Simulation summary

- SrZrO3 (strontium zirconium trioxide) (Imma): DFT-r2SCAN average volume per atom 13.9 Å3/atom [measured: SrZrO3 (Pnma): volume 13.79 Å³/atom (diffraction)]
- Ti2Fe2RhSn intermetallic (P-3m1): DFT-r2SCAN computed band gap 0.00 eV
- AgSbSe2 (silver antimony diselenide) (R-3m), (10-14) facet: r2SCAN+D4 surface energy γ 0.36 J/m^2
- Li2IrTeSe5 (P-1): DFT-HSE06 net magnetic moment μ 0.00 Bohr magnetons per atom